Computed values

PBE run on VMoN2 (space group R-3m) finished: density of states within about 0.2 eV of the Fermi level = 0.809 states/eV per atom, mean Fermi velocity = 4.081 10⁵ m/s
PBEsol run on NbMoCSi (space group R3m), under biaxial strain of -3.6% in the (11-20) plane finished: theoretical band gap = 0.00 eV
PBE run on rock-salt zirconium mononitride finished: bulk modulus = 250 GPa; vs lab value: bulk modulus = 248 GPa
PBE run on beta-silicon nitride (space group P6_3/m), uniaxially strained by -2% along [1-100] finished: mean electron mass = 0.50 m_e; vs lab value: Si3N4 (amorphous): electron mass = 0.5 m_e (film, approximate value)